Calculated properties

formula & symmetry & case & experiment & theory & result \\
\hline
zinc cobaltite & Fd-3m, #227 & structure optimized with r2SCAN+U & ZnCo2O4 (Fd-3m): optical gap 2.26 eV (film, optical transmission) & G0W0 from r2SCAN, plus r2SCAN's shift by spin-orbit coupling & calculated minimum direct band gap 2.60 eV \\
osmium heptafluoride & P-1, #2 & 189Os Mössbauer resonance & - & r2SCAN+rVV10 & Os quadrupole coupling constant 21.50 mm/s; electric field gradient V_zz at Os 30.2 ×10²¹ V/m²; η_Q(Os) 0.49 \\
Au2Pd8Fe & C2/m, #12 & - & - & r2SCAN + SOC & magnetic anisotropy constant K 0.022 MJ/m³; magnetic anisotropy energy (MAE) 0.023 meV per magnetic atom \\
MoO(SO4) & P-1 & at 300 K & - & r2SCAN+U & frequency at 90% cumulative lattice thermal conductivity 155 cm⁻¹ \\